Calculated properties

DFT (r2SCAN) gives CuSi2P3 in Cc, no. 9 a static dielectric constant of 14.1.
r2SCAN and HSE06 predicts that MnMg4S5 in C2/m, no. 12 has a static dielectric constant of 16.3.
DFT (r2SCAN) predicts that Li2CeP2 in P-3m1 has a static dielectric constant of 22.3.
r2SCAN and HSE06 gives Sr2CuH2Se4O12 in P-1, no. 2 a static dielectric constant of 7.1.
DFT (r2SCAN) gives Ag6SeSF2 in P1, no. 1 a static dielectric constant of 14.3.
r2SCAN and r2SCAN+rVV10 gives InGaS3 in Cmc21 a static dielectric constant of 10.4.
DFT (r2SCAN) predicts that La2ScInO6 in P21/c has a static dielectric constant of 26.6.
r2SCAN+U and HSE06 predicts that GeV2O4F2 in Pnma, no. 62 has a static dielectric constant of 8.3.
PBEsol+U gives perovskite TiGdO3 a static dielectric constant of 20.7.
DFT (r2SCAN) predicts that hexagonal lithium potassium sulfate has a static dielectric constant of 5.2.
r2SCAN+U and HSE06 gives FeTlO3 in Pnma, no. 62 a static dielectric constant of 55.1.
r2SCAN+U and HSE06 predicts that monoclinic cerium niobate has a static dielectric constant of 27.7. Measurements on CeNbO4 (C2/c) find a static permittivity of 19.15 (polycrystal, microwave measurement at 8.4 GHz).
DFT (r2SCAN) predicts that olivine-type ErNaGeO4 has a static dielectric constant of 8.3.
DFT (r2SCAN) gives Pt4TiHf2Sb4 in I-42m, no. 121 a static dielectric constant of 19.3.
DFT (r2SCAN) gives aluminate sodalite Al6Ca4O12S a static dielectric constant of 7.1.
r2SCAN and r2SCAN+rVV10 gives Pb2KBr5 in I4/mcm, no. 140 a static dielectric constant of 28.5.